GGA-PBE gives WTeO6 (P4mm) a density of 6.048 g/cm3, a mean nearest-neighbour (NN) spacing of 1.881 Å, a unit cell dimension a of 5.388 Å, a c lattice constant of 3.854 Å and an avg. NN distance at the Te site (3 neighbors) of 1.909 Å.

PET-OMAD-S+D3(BJ) (machine-learned potential) predicts that Ge2SiN4 (Cc) (+2.4% biaxial strain in the (001) plane, other dimensions held) has an E_strained − E_unstrained of 19.06 meV per atom and an avg. in-plane stress (+ = tension) of 11.42 GPa.

r²SCAN predicts that tetragonal TaCo2Al (P4/mmm, No. 123) has a lowest Γ-point phonon frequency excluding acoustic modes (imaginary reported as negative) of 145.4 cm-1.

optB86b-vdW predicts that L12 Pt3Fe (Pm-3m) (remark: not the ground state) has a Debye characteristic temperature from elastic data of 292.3 K.

SevenNet-0 (machine-learned potential) predicts that tetragonal FeNi6Al (P4/mmm, No. 123) has a cell volume per atom of 11.1 Å3/atom.

r²SCAN predicts that a sheet of GeP (-0.5% biaxial strain in its plane) has a mean nearest-neighbour (NN) spacing of 2.335 Å, a thickness t measured between outermost atomic centres of 4.912 Å, a shortest bond length from P to its first coordination sphere of 2.329 Å and a maximum first-shell bond length around phosphorus of 2.367 Å.

PBE+U predicts that monoclinic BiCrMn6O12 (Cm, No. 8) has a formation energy from the elements of -1.94 eV/atom.

GGA-PBE gives tetragonal Na5CoSO2 (P4/mmm, No. 123) a unit cell dimension a of 4.630 Å, a c lattice constant of 8.030 Å, a density of 2.296 g/cm3, a mean nearest-neighbour (NN) spacing of 2.210 Å, a shortest bond length from Na to its first coordination sphere of 2.266 Å and a maximum first-shell bond length around sodium of 2.329 Å. In the lab, it shows a = 4.598, c = 8.056 Å (diffraction).

r²SCAN predicts that rhombohedral ordered Hf1.5Ti1.5N2 (R32, No. 155) has a cell volume per atom of 12.5 Å3/atom.

r²SCAN predicts that cubic BeAl (Pm-3m, No. 221) has a DOS within ~0.2 eV of E_F of 0.301 states/eV per atom and an avg. Fermi velocity v_F of 14.35 10⁵ m/s.

PBE+rVV10L predicts that SnO (Pnma) has a calculated E_g of 1.45 eV. When SnO (P4/nmm) is measured, the band gap is 0.7 eV (indirect, approximate).

GFN1-xTB (tight binding) gives B3 aluminium phosphide a cell volume per atom of 21.5 Å3/atom.

PW91 gives orthorhombic Ag5CuSn2 (Pmm2, No. 25) (+1.5% uniaxial strain along [100]) a DOS within ~0.2 eV of E_F of 0.261 states/eV per atom.

GGA-PBE gives MgZn6O7 (C2/m) (on the lattice of CdZn6O7) a calculated direct gap E_g,dir of 0.973 eV.

PET-OMat-S (machine-learned potential) gives tetragonal W4Pt3 (I4mm, No. 107) a bulk modulus B of 267 GPa.

GGA-PBE gives monoclinic Cd3In2SiO8 (Cm, No. 8) a calculated direct gap E_g,dir of 0.731 eV.

rev-vdW-DF2 gives trigonal Sn6S (P-31c, No. 163) (+0.5% biaxial strain in the (0001) plane) (remark: doubtful) an E_strained − E_unstrained of 0.319 meV per atom.

rigid-ion Morse (force field) gives tetragonal Ca4ZnO5 (I4/m, No. 87) a G_VRH of 69.81 GPa, an E_VRH of 176.5 GPa, an elastic modulus C11 of 245.7 GPa, an elastic modulus C12 of 78.32 GPa, an elastic modulus C13 of 52.42 GPa and an elastic modulus C33 of 263.2 GPa.

GGA-PBE predicts that orthorhombic InNbS4 (Cmmm, No. 65) (at 6 GPa) has a cell volume per atom of 21.3 Å3/atom.

PET-MAD-S 1.6 (machine-learned potential) predicts that hexagonal MgY2GeS6 (P-6m2, No. 187) has a bulk modulus B of 63 GPa.

PET-OMAD-S (machine-learned potential) predicts that trigonal Pb2MgS2Se (P3m1, No. 156) has a cell volume per atom of 23.8 Å3/atom.

BLYP gives orthorhombic BaPbZr2O6 (Amm2, No. 38) (remark: doubtful: it includes the strain energy of another functional's geometry) a formation energy from the elements of -3.07 eV/atom.

PET-OMAD-S (machine-learned potential) predicts that monoclinic ordered Zn0.5Hg0.5Se0.75Te0.25 (Pm, No. 6) (+1.2% uniaxial strain along [100]) has an E_strained − E_unstrained of 0.900 meV per atom and a σ_uniaxial (tensile > 0) of 0.893 GPa.

r2SCAN+rVV10 gives rhombohedral Zn3GeO4 (R3m, No. 160) (+1% biaxial strain in the (0001) plane) an E_strained − E_unstrained of 1.742 meV per atom and an avg. in-plane stress (+ = tension) of 2.435 GPa.

PBE+U gives cubic K3CrO3 (I-43m, No. 217) a largest atomic spin magnetic moment of 2.850 μB.

HSE03 predicts that a 2D sheet of FeI2 (ferrous iodide) (remark: doubtful: the run may have ended in a false, metastable or unconverged electronic or spin state) has a calculated E_g of 0.00 eV.

GGA-PBEsol gives Nb2AlC MAX phase (P63/mmc) (+2% biaxial strain in the (11-20) plane) a DOS within ~0.2 eV of E_F of 0.413 states/eV per atom, an E_strained − E_unstrained of 12.50 meV per atom and an avg. in-plane stress (+ = tension) of 6.920 GPa.

GGA-PBEsol gives Pb5Se2Te3 (C2/m) a cell volume per atom of 31.4 Å3/atom.

HSE06@PBE predicts that orthorhombic KLaSn2O6 (Amm2, No. 38) has a calculated E_g of 2.72 eV.

GGA-PBEsol gives Pb2Hg3SeTe4 (Imm2) (+1.2% shear strain between [001] and [100]) a calculated E_g of 0.40 eV.

LDA predicts that Co3Pd3Ni2 (Pmm2) (remark: doubtful: it includes the strain energy of another functional's geometry) has a formation energy from the elements of 0.08 eV/atom.

GGA-PBEsol predicts that Cd4SeTe3 (Pmm2) has a cell volume per atom of 32.6 Å3/atom.